According to PET-MAD-S 1.6 (machine-learned potential), ZnSc₂GeN₄ (space group I4̄) has a lowest optical phonon frequency at Γ (imaginary shown as negative) of 183.9 cm-1.
According to revTPSS, MgYCu₂ (space group Fm3̄m) has a density of electronic states g(E) within roughly 0.2 eV on either side of the Fermi level of 0.812 states/eV per atom and an average electron speed at the Fermi level of 4.511 10⁵ m/s.
According to GGA-PBEsol, stannite Ag₂ZnSiSe₄ has an atomic volume of 24 Å³ per atom.
At the r²SCAN level, Bi₂ScAlO₆ (space group R3̄) shows an atomic volume of 12 Å³ per atom.
At the HISS level, CaLaPdZn₂ (space group C2) shows a density of electronic states g(E) within roughly 0.4 eV on either side of the Fermi level of 0.499 states/eV per atom and a mixing enthalpy with respect to Immm Ca₂PdZn₂ and Immm La₂PdZn₂ of 8.325 meV/atom.
According to HSE, CdPtSn₂O₆ (space group Cmmm) (+1.5% axial strain along [001] at fixed cross-section) (remark: doubtful) has a computed band gap of 0.2 eV.
According to r²SCAN, MgHg₄S₄Se (space group R3m) ((0001) biaxial strain, ε = -0.8%) has a lowest optical phonon frequency at Γ (imaginary shown as negative) of 18.11 cm-1.
At the GGA-PBEsol level, Lu₂AuO₂ (space group I4/mmm) shows an atomic volume of 16 Å³ per atom.
At the SCAN+rVV10 level, Sc2AsTe (space group R3m) shows a heat of formation of -1.4 eV/atom.
At the rVV10 level, rock-salt CdS ((110) biaxial strain, ε = -0.5%) shows an atomic volume of 21 Å³ per atom. As measured, unstrained CdS (F-43m) has a volume of 24.81 Å³/atom (diffraction).
At the BEEF-vdW level, MnFe2Co (space group R-3m) shows a density of electronic states g(E) within roughly 0.2 eV on either side of the Fermi level of 1.234 states/eV per atom, an average electron speed at the Fermi level of 2.338 10⁵ m/s, a spin polarization near the Fermi level of -3.02 % and a highest spin magnetic moment among all atomic sites of 2.625 Bohr magnetons.
At the AM05 level, AgIn₂BiI₆ (space group R3) shows a lowest optical phonon frequency at Γ (imaginary shown as negative) of 24.65 cm-1.
According to r²SCAN, AuCu₃ (space group I4/mmm) has a room-temperature resistivity of 3 μΩ cm. In the lab, AuCu3 (Pm-3m) shows a resistivity of 2.9 μΩ cm (298 K, ordered, phonon part only).
At the BEEF-vdW level, Ni2CuSn (space group P63/mmc) shows a heat of formation of 0.0 eV/atom.
At the MACE-MPA-0 (machine-learned potential) level, BaTa₂O₆ (space group C2/m) shows a heat of formation of -3.1 eV/atom.
According to HSE, Rh₂CdAu₃Zn₆ (space group I4mm) has a computed band gap of 0.0 eV.
At the HSE12s level, SrZrCo₂ (space group P4/mmm) (remark: doubtful; without LO-TO splitting) shows a top zone-centre optical mode of 189 cm-1.
According to vdW-DF3-opt2, Ir₂Hg₅ (space group C2/m) has a heat of formation of 0.3 eV/atom.
According to r²SCAN, K₂NaLiSe₂ (space group P4̄m2) has a computed E_g^dir of 2.976 eV.
At the HSE level, SrFeIrSe6 (space group P312) shows a density of electronic states g(E) within roughly 0.2 eV on either side of the Fermi level of 0.219 states/eV per atom, a spin polarization near the Fermi level of -44.58 % and a highest spin magnetic moment among all atomic sites of 3.513 Bohr magnetons.
According to GLLB-SC, MgZnSe₂ (space group P4̄m2) has a computed band gap of 3.3 eV.
At the r²SCAN level, TaAsO₅ (space group P4/nmm) (-3.6% axial strain along [110] at fixed cross-section) shows a lowest optical phonon frequency at Γ (imaginary shown as negative) of -125.0 cm-1, a mean electronic dielectric constant ε_∞ of 3.955 and a polarization-averaged long-wavelength refractive index of 1.989.
According to r²SCAN, PbCd₂S₃ (space group Imm2) (under uniaxial strain of +1.5% in the [001] direction) has an E(ε) − E(0) of 0.282 meV/atom and a longitudinal stress in uniaxial tension (+) or compression (−) of 0.221 GPa.
At the GGA-PBEsol level, NaRbTa2S4 (space group P-3m1) shows an elastic tensor component C13 of 38.18 GPa, an elastic tensor component C33 of 159.8 GPa, an elastic tensor component C44 of 45.17 GPa, a ν (Hill average) of 0.235, a speed of sound (longitudinal, polycrystalline) of 4.834 km s⁻¹ and a transverse acoustic velocity v_T in polycrystalline form of 2.844 km s⁻¹.
At the r²SCAN level, Zr₂PdSi₂ (space group P4/mbm) shows an e-ph resistivity at room temperature (I ∥ ab) of 51.78 μΩ cm, a phonon-limited resistivity along the c axis at room temperature of 76.34 μΩ cm, an EPC constant λ of 0.405 and an electron mean free path λ (300 K) of 5.814 nm.
At the GGA-PBEsol level, Sc4PdAg (space group Cmmm) shows an atomic volume of 20 Å³ per atom.
At the GGA-PBEsol level, Mg₂Sc₂Au₂AgZn (space group P4̄m2) shows a lowest optical phonon frequency at Γ (imaginary shown as negative) of 43.42 cm-1, an e-ph resistivity at room temperature (I ∥ ab) of 19.39 μΩ cm, a phonon-limited resistivity along the c axis at room temperature of 20.14 μΩ cm, an EPC constant λ of 0.402 and an electron mean free path λ (300 K) of 6.239 nm.
According to r²SCAN, AgAs (space group P3̄m1) has a heat of formation of 0.2 eV/atom.
According to evGW0@r2SCAN, InAlN₂ (space group R3m) (ε_biax = +1.6% in the (101̄0) plane, all other strains zero) has a computed band gap of 1.7 eV. Experiment gives Al0.5In0.5N (alloy, wurtzite, P63mc) an optical gap of 2.56 eV (film, sputtered on sapphire, degenerate n-type 10^20-10^21 cm-3, Burstein-Moss shifted).
According to HSE, InBiTa2O8 (space group P-1) (-0.8% biaxial strain in the (001) plane) has a maximum first-shell Bi–neighbour separation r_max of 2.830 Å and a relative change in the (001) interplanar spacing of 0.728 %.
At the GGA-PBEsol level, Ba₂Ag (space group I4/mcm) shows a heat of formation of -0.1 eV/atom.
At the GGA-PBEsol level, Te (space group R3̄) (remark: without LO-TO splitting) shows a top zone-centre optical mode of 122 cm-1. In the lab, Te (P3221) shows a highest zone-centre phonon of 141 cm⁻¹ (Raman at room temperature).